Calculated properties

When Na3SbS4 (I-43m) is calculated with PBE+D3(BJ), the volume per atom is 22 Å3/atom. Measurements on Na3SbS4 (P-421c) find a volume of 23.39 Å³/atom (diffraction).

We ran r²SCAN on CoRh4Al5 (P4/m) and found that its volume per atom is 13 Å3/atom.